Simulation summary

r²SCAN predicts that CdSnO3 (C2/m) (+2.4% uniaxial strain along [010]) has a lattice parameter a of 12.11 Å, a b of 3.335 Å, a unit-cell edge length c of 7.162 Å, a crystallographic density Dx of 6.712 g/cm3, a mean nearest-neighbor separation of 2.053 Å and a shortest Sn–neighbor distance in the first coordination shell of 1.982 Å. Experimentally, unstrained CdSnO3 (perovskite type, Pnma) has a density of 7.615 g/cm³ (X-ray cell volume).

PBEsol predicts that wurtzite InAs (P63mc) (+1% biaxial strain in the (0001) plane) has a lattice parameter a of 4.331 Å, a unit-cell edge length c of 7.008 Å, a crystallographic density Dx of 5.535 g/cm3, a mean nearest-neighbor separation of 2.641 Å, a shortest In–neighbor distance in the first coordination shell of 2.641 Å and a largest In–ligand distance in the first coordination shell of 2.645 Å. When unstrained InAs (F-43m) is measured, the density is 5.67 g/cm³. When unstrained InAs (wurtzite, P63mc) is measured, a = 4.274 Å.

PBEsol predicts that C40 CrSi2 (P6222, No. 180) has a lattice parameter a of 4.366 Å, a unit-cell edge length c of 6.315 Å, a crystallographic density Dx of 5.168 g/cm3, a mean nearest-neighbor separation of 2.453 Å and a shortest distance between chromium and a neighbouring atom of 2.454 Å. In experiments on CrSi2 (P6222), a = 4.422 Å and the density is 4910 kg/m³ (C40).

PBE predicts that Pt5Ni3Ge2Si6 (Pm, No. 6) (-2.4% uniaxial strain parallel to [100]) has a lattice parameter a of 5.410 Å, a b of 3.583 Å, a unit-cell edge length c of 11.94 Å, a crystallographic density Dx of 10.52 g/cm3, a mean nearest-neighbor separation of 2.380 Å and a shortest Pt–neighbor distance in the first coordination shell of 2.391 Å.

PBEsol predicts that Mg3Tm (Pm-3m) has a lattice parameter a of 4.663 Å, a crystallographic density Dx of 3.961 g/cm3 and a mean nearest-neighbor separation of 3.297 Å.

LDA gives HfSn2GeO8 (Cmm2, No. 35) (-3% uniaxial strain parallel to [100]) a lattice parameter a of 6.381 Å, a b of 6.592 Å, a unit-cell edge length c of 6.325 Å, a crystallographic density Dx of 7.696 g/cm3, a mean nearest-neighbor separation of 1.936 Å and a shortest Ge–neighbor distance in the first coordination shell of 1.848 Å.

r²SCAN gives GaAlAs2 (P3m1, No. 156) a lattice parameter a of 4.000 Å, a unit-cell edge length c of 13.17 Å, a crystallographic density Dx of 4.486 g/cm3, a mean nearest-neighbor separation of 2.454 Å, a shortest As–neighbor distance in the first coordination shell of 2.451 Å and a largest As–ligand distance in the first coordination shell of 2.466 Å.

PBEsol predicts that Sc5C3N (P63mc, No. 186) has a lattice parameter a of 3.708 Å, a unit-cell edge length c of 22.93 Å, a crystallographic density Dx of 3.344 g/cm3, a mean nearest-neighbor separation of 2.130 Å, a shortest Sc–neighbor distance in the first coordination shell of 2.059 Å and a largest Sc–ligand distance in the first coordination shell of 2.309 Å.

PBE predicts that HfSiC2 (R3m) (+2.25% biaxial strain in the (0001) plane) has a lattice parameter a of 3.384 Å, a unit-cell edge length c of 16.59 Å, a crystallographic density Dx of 6.980 g/cm3, a mean nearest-neighbor separation of 1.989 Å, a shortest Hf–neighbor distance in the first coordination shell of 2.126 Å and a largest Hf–ligand distance in the first coordination shell of 2.212 Å.

PBEsol gives Li3Al2 (R-3m, No. 166) (biaxially strained by +3% in the (0001) plane) a lattice parameter a of 4.575 Å, a unit-cell edge length c of 14.09 Å, a crystallographic density Dx of 1.459 g/cm3, a mean nearest-neighbor separation of 2.766 Å, a shortest Li–neighbor distance in the first coordination shell of 2.743 Å and a largest Li–ligand distance in the first coordination shell of 3.284 Å. Experiment gives unstrained Li3Al2 (R-3m) a = 4.508, c = 14.259 Å.

PBEsol predicts that Co2NiAg (R3m) has a lattice parameter a of 2.582 Å, a unit-cell edge length c of 25.08 Å, a crystallographic density Dx of 9.788 g/cm3 and a mean nearest-neighbor separation of 2.452 Å.

PBEsol predicts that Au4Ag5Sn3 (P3m1) (-2.4% biaxial strain in the (0001) plane) has a lattice parameter a of 4.601 Å, a unit-cell edge length c of 11.88 Å, a crystallographic density Dx of 12.83 g/cm3, a mean nearest-neighbor separation of 2.815 Å, a shortest Au–neighbor distance in the first coordination shell of 2.795 Å and a largest Au–ligand distance in the first coordination shell of 3.376 Å.

r²SCAN gives LaZn2 (Imma, No. 74) (biaxially strained by +1.6% in the (001) plane) a lattice parameter a of 4.748 Å, a b of 7.744 Å, a unit-cell edge length c of 7.257 Å, a crystallographic density Dx of 6.713 g/cm3, a mean nearest-neighbor separation of 2.769 Å and a shortest La–neighbor distance in the first coordination shell of 3.150 Å. In the lab, LaZn2 (Imma) shows a = 4.689, b = 7.638, c = 7.593 Å (diffraction, on the paper's own axes).

PBEsol gives Ga2NP (Cm, No. 8) (-1% uniaxial strain parallel to [100]) a lattice parameter a of 18.01 Å, a b of 3.512 Å, a unit-cell edge length c of 5.780 Å, a crystallographic density Dx of 5.027 g/cm3, a mean nearest-neighbor separation of 2.055 Å and a shortest P–neighbor distance in the first coordination shell of 2.269 Å.

r²SCAN predicts that Sn2SiGeO8 (Pmmm, No. 47) (-0.5% uniaxial strain parallel to [100]) has a lattice parameter a of 2.987 Å, a b of 6.409 Å, a unit-cell edge length c of 6.533 Å, a crystallographic density Dx of 6.190 g/cm3, a mean nearest-neighbor separation of 1.900 Å and a shortest Sn–neighbor distance in the first coordination shell of 1.971 Å.

PBE predicts that ErFe6Al6 (Immm) has a lattice parameter a of 4.980 Å, a b of 8.483 Å and a unit-cell edge length c of 8.615 Å.

PBEsol gives MoSi2-type AlAu2 (I4/mmm) a lattice parameter a of 3.327 Å, a crystallographic density Dx of 14.30 g/cm3 and a mean nearest-neighbor separation of 2.728 Å.

rev-vdW-DF2 predicts that CuSn2GeO4 (Cm) (at 2 GPa) has a lattice parameter a of 4.835 Å, a b of 4.493 Å, a unit-cell edge length c of 10.72 Å, a crystallographic density Dx of 6.355 g/cm3, a mean nearest-neighbor separation of 2.026 Å and a mean distance d_avg of the 2 nearest atoms from the Cu site of 2.033 Å.

r²SCAN gives Pb3HfNb2O9 (Cmmm) (-2.4% biaxial strain in the (001) plane) a lattice parameter a of 5.648 Å, a b of 16.85 Å, a unit-cell edge length c of 4.144 Å, a crystallographic density Dx of 9.518 g/cm3, a mean nearest-neighbor separation of 2.161 Å and a shortest Hf–neighbor distance in the first coordination shell of 2.019 Å.

PBE predicts that Nb2WCN2 (P3m1) (-0.8% uniaxial strain along [0001]) has a lattice parameter a of 2.953 Å, a unit-cell edge length c of 8.571 Å, a crystallographic density Dx of 10.51 g/cm3, a mean nearest-neighbor separation of 2.202 Å, a shortest Nb–neighbor distance in the first coordination shell of 2.210 Å and a largest Nb–ligand distance in the first coordination shell of 2.271 Å.

PBEsol predicts that fcc Cu has a lattice parameter a of 3.558 Å, a crystallographic density Dx of 9.371 g/cm3 and a mean nearest-neighbor separation of 2.516 Å. Measurements on it find a = 3.61 Å (fcc, 298 K) and a density of 8900 kg/m³, or 8.9 g/cm³ (300 K).

PBEsol gives NaYPb2O6 (P4/mmm) (at 4 GPa) a lattice parameter a of 4.063 Å, a unit-cell edge length c of 8.536 Å, a crystallographic density Dx of 7.332 g/cm3, a mean nearest-neighbor separation of 2.234 Å and a mean distance d_avg of the 6 nearest atoms from the Pb site of 2.112 Å.

PBE predicts that W2As3 (C2/m) has a lattice parameter a of 13.48 Å, a b of 3.308 Å, a unit-cell edge length c of 9.687 Å, a crystallographic density Dx of 11.09 g/cm3, a mean nearest-neighbor separation of 2.541 Å and a conventional unit-cell parameter β of 124.8 deg. When W2As3 (C2/m) is measured, a = 13.322, b = 3.277, c = 9.593 Å (295 K, powder XRD, on the paper's own axes).

PBEsol predicts that BaPbSn2S4 (C2/m) (+1.5% biaxial strain in the (010) plane) has a lattice parameter a of 14.09 Å, a b of 4.162 Å, a unit-cell edge length c of 7.512 Å, a crystallographic density Dx of 5.450 g/cm3, a mean nearest-neighbor separation of 2.851 Å and a shortest Pb–neighbor distance in the first coordination shell of 2.963 Å.

PBE+U predicts that NaSrCoF6 (P1) has a lattice parameter a of 5.538 Å, a b of 5.569 Å and a unit-cell edge length c of 10.23 Å.

PBE predicts that TaNb (P4/nmm, No. 129) (biaxially strained by -3% in the (001) plane) has a lattice parameter a of 3.214 Å, a unit-cell edge length c of 13.74 Å, a crystallographic density Dx of 12.82 g/cm3, a mean nearest-neighbor separation of 2.845 Å, a shortest Ta–neighbor distance in the first coordination shell of 2.848 Å and a largest Ta–ligand distance in the first coordination shell of 2.858 Å.

PBE gives Sn2Si3C5 (Cm, No. 8) (-1.2% uniaxial strain parallel to [010]) a lattice parameter a of 10.88 Å, a b of 3.245 Å, a unit-cell edge length c of 8.110 Å, a crystallographic density Dx of 5.059 g/cm3, a mean nearest-neighbor separation of 1.950 Å and a shortest C–neighbor distance in the first coordination shell of 1.874 Å.

PBEsol gives MgCdZn2O4 (Cm, No. 8) a lattice parameter a of 12.14 Å, a b of 3.326 Å, a unit-cell edge length c of 5.785 Å, a crystallographic density Dx of 5.343 g/cm3, a mean nearest-neighbor separation of 1.994 Å and a conventional unit-cell parameter β of 118.1 deg.

PBE predicts that In4Ga4P5As3 (Cm, No. 8) (+0.8% uniaxial strain parallel to [010]) has a lattice parameter a of 14.26 Å, a b of 8.278 Å, a unit-cell edge length c of 7.126 Å, a crystallographic density Dx of 4.690 g/cm3, a mean nearest-neighbor separation of 2.473 Å and a shortest As–neighbor distance in the first coordination shell of 2.486 Å.

PBE gives hexagonal MnCoGe (P63/mmc) a lattice parameter a of 4.080 Å, a unit-cell edge length c of 5.124 Å, a crystallographic density Dx of 8.384 g/cm3, a mean nearest-neighbor separation of 2.425 Å, a shortest Mn–neighbor distance in the first coordination shell of 2.562 Å and a largest Mn–ligand distance in the first coordination shell of 2.682 Å. As measured, MnCoGe (P63/mmc) has a = 4.087, c = 5.316 Å (hexagonal Ni2In-type, X-ray diffraction).

PBEsol predicts that HfZrNbN3 (P-3m1, No. 164) (biaxially strained by -1.5% in the (0001) plane) has a lattice parameter a of 3.120 Å, a unit-cell edge length c of 15.68 Å, a crystallographic density Dx of 10.16 g/cm3, a mean nearest-neighbor separation of 2.209 Å, a shortest N–neighbor distance in the first coordination shell of 2.193 Å and a largest N–ligand distance in the first coordination shell of 2.272 Å.

PBEsol predicts that Ga7AlP2As6 (R3, No. 146) has a lattice parameter a of 9.698 Å, a unit-cell edge length c of 11.89 Å, a crystallographic density Dx of 5.279 g/cm3, a mean nearest-neighbor separation of 2.392 Å, a shortest As–neighbor distance in the first coordination shell of 2.422 Å and a largest As–ligand distance in the first coordination shell of 2.501 Å.